Simulation summary

Q: What does DFT-HSE06 give for Ga4Al3PAs6 in R3m (+3% uniaxial strain along [0001], other dimensions held) (remark: without LO-TO splitting)?
A: The highest phonon wavenumber at q = 0 (without LO–TO splitting) is 400 cm⁻¹.

Q: What does DFT-PBEsol give for CdPb4STe4 in R-3m (P = 2 GPa) (remark: without LO-TO splitting)?
A: The highest phonon wavenumber at q = 0 (without LO–TO splitting) is 195 cm⁻¹.

Task: estimate the DFT-PBEsol result for AlNiSc2 in P4/mmm (keeping the Sc2NiIn lattice) (remark: without LO-TO splitting).
Answer: highest phonon wavenumber at q = 0 (without LO–TO splitting) 240 cm⁻¹

Task: estimate the DFT-PBEsol result for CoIrNb in P63/mmc (+2.4% strain applied along the [11-20] axis) (remark: without LO-TO splitting).
Answer: highest phonon wavenumber at q = 0 (without LO–TO splitting) 255 cm⁻¹

Q: What does DFT-HSE06 give for ordered Ca4Sn0.5Ge0.5P in I4/mmm (P = 2 GPa) (remark: without LO-TO splitting)?
A: The highest phonon wavenumber at q = 0 (without LO–TO splitting) is 235 cm⁻¹.

Task: estimate the PET-MAD-S 1.6 (machine-learned potential) result for V2Pt in Fmmm (remark: without LO-TO splitting).
Answer: highest phonon wavenumber at q = 0 (without LO–TO splitting) 323 cm⁻¹

Q: What does r2SCAN+rVV10 give for Ge5S5SnTe in P3m1 (remark: doubtful: it relaxed to a cell whose proportions differ from the given one's by over 8%; without LO-TO splitting)?
A: The highest phonon wavenumber at q = 0 (without LO–TO splitting) is 344 cm⁻¹.

Task: estimate the PET-OMat-S (machine-learned potential) result for F2Fe2OPb2S2 in I4/mmm (P = 6 GPa) (remark: without LO-TO splitting).
Answer: highest phonon wavenumber at q = 0 (without LO–TO splitting) 576 cm⁻¹

Q: What does DFT-r2SCAN give for ordered Cs0.5Rb0.5CaAs in P4mm (remark: without LO-TO splitting)?
A: The highest phonon wavenumber at q = 0 (without LO–TO splitting) is 221 cm⁻¹.

Q: What does DFT-HSE06 give for half-Heusler PdSnZr (remark: without LO-TO splitting)?
A: The highest phonon wavenumber at q = 0 (without LO–TO splitting) is 198 cm⁻¹.

Task: estimate the r2SCAN+D3(BJ) result for Sn2ZrSe6 in R-3 (-3.6% biaxial strain in the (0001) plane) (remark: without LO-TO splitting).
Answer: highest phonon wavenumber at q = 0 (without LO–TO splitting) 274 cm⁻¹

Task: estimate the PET-OMAD-S (machine-learned potential) result for Hg4Mg2STe5 in P3m1 (remark: without LO-TO splitting).
Answer: highest phonon wavenumber at q = 0 (without LO–TO splitting) 350 cm⁻¹

As measured, unstrained S3Zr (P21/m) has a highest zone-centre phonon of 529 cm⁻¹ (298 K, Ag mode, Raman).
Q: What does GFN1-xTB (tight binding) give for S3Zr in P21/m (+3% [010] uniaxial strain, lateral dimensions fixed) (remark: doubtful: it relaxed to a cell whose proportions differ from the given one's by over 8%; without LO-TO splitting)?
A: The highest phonon wavenumber at q = 0 (without LO–TO splitting) is 477 cm⁻¹.

Task: estimate the DFT-PBEsol result for full-Heusler Co2GeMn (-0.8% strain applied along the [111] axis) (remark: without LO-TO splitting).
Answer: highest phonon wavenumber at q = 0 (without LO–TO splitting) 286 cm⁻¹

Q: What does DFT-PBEsol give for Cu3Se3TeV in R3m (keeping the Cu3VS3Te lattice) (remark: without LO-TO splitting)?
A: The highest phonon wavenumber at q = 0 (without LO–TO splitting) is 350 cm⁻¹.

Q: What does DFT-r2SCAN give for ordered SnS0.25Se0.25Te0.5 in R-3m (remark: without LO-TO splitting)?
A: The highest phonon wavenumber at q = 0 (without LO–TO splitting) is 188 cm⁻¹.

Q: What does DFT-HSE06 give for ScSbSe in P4/nmm (remark: without LO-TO splitting)?
A: The highest phonon wavenumber at q = 0 (without LO–TO splitting) is 241 cm⁻¹.

Task: estimate the DFT-r2SCAN result for Cu4Sn in I4/m ((001) in-plane biaxial strain of +0.8%) (remark: without LO-TO splitting).
Answer: highest phonon wavenumber at q = 0 (without LO–TO splitting) 199 cm⁻¹

Q: What does SOGGA give for CoHf4Ru in I422 (remark: without LO-TO splitting)?
A: The highest phonon wavenumber at q = 0 (without LO–TO splitting) is 253 cm⁻¹.

Task: estimate the DFT-PBEsol result for Al3Cu2ScZnZr2 in Amm2 (remark: without LO-TO splitting).
Answer: highest phonon wavenumber at q = 0 (without LO–TO splitting) 326 cm⁻¹

Task: estimate the MACE-MPA-0 (machine-learned potential) result for Sc4O in Pm-3m (remark: without LO-TO splitting).
Answer: highest phonon wavenumber at q = 0 (without LO–TO splitting) 302 cm⁻¹

Q: What does DFT-PBEsol give for chalcopyrite As2SiZn (P = 2 GPa) (remark: without LO-TO splitting)?
A: The highest phonon wavenumber at q = 0 (without LO–TO splitting) is 401 cm⁻¹.

Task: estimate the DFT-r2SCAN result for Fe2GaY2 in Immm (remark: without LO-TO splitting).
Answer: highest phonon wavenumber at q = 0 (without LO–TO splitting) 231 cm⁻¹

Task: estimate the DFT-PBEsol result for In5GaN6 in P31m (remark: without LO-TO splitting).
Answer: highest phonon wavenumber at q = 0 (without LO–TO splitting) 606 cm⁻¹

Task: estimate the MACE-MPA-0 (machine-learned potential) result for C2NbV in Pmm2 (remark: without LO-TO splitting).
Answer: highest phonon wavenumber at q = 0 (without LO–TO splitting) 555 cm⁻¹

Q: What does PET-OMAD-S (machine-learned potential) give for AgAl3Sc4 in Pmmm (remark: without LO-TO splitting)?
A: The highest phonon wavenumber at q = 0 (without LO–TO splitting) is 328 cm⁻¹.

Q: What does DFT-r2SCAN give for BeHgS3Zn in Imm2 ((100) in-plane biaxial strain of +1.5%) (remark: without LO-TO splitting)?
A: The highest phonon wavenumber at q = 0 (without LO–TO splitting) is 533 cm⁻¹.

Task: estimate the DFT-r2SCAN result for BaCu2Mg2 in I4/mmm (-1.5% strain applied along the [001] axis) (remark: without LO-TO splitting).
Answer: highest phonon wavenumber at q = 0 (without LO–TO splitting) 241 cm⁻¹

In the lab, unstrained InO4V (Cmcm) shows a highest zone-centre phonon of 918 cm⁻¹ (Raman).
Task: estimate the DFT-PBEsol result for InO4V-III ([010], [001] shear strain component = +1.5%) (remark: without LO-TO splitting).
Answer: highest phonon wavenumber at q = 0 (without LO–TO splitting) 929 cm⁻¹

Task: estimate the PET-OMAD-S (machine-learned potential) result for Ag2BaLaZn2 in P-3m1 (remark: without LO-TO splitting).
Answer: highest phonon wavenumber at q = 0 (without LO–TO splitting) 142 cm⁻¹

Task: estimate the DFT-r2SCAN result for B2LuO6Sc in R-3 (-0.5% strain applied along the [0001] axis) (remark: without LO-TO splitting).
Answer: highest phonon wavenumber at q = 0 (without LO–TO splitting) 1242 cm⁻¹

Q: What does HSE06+D3 give for As2F2O6Zr in P-3m1 (remark: without LO-TO splitting)?
A: The highest phonon wavenumber at q = 0 (without LO–TO splitting) is 1047 cm⁻¹.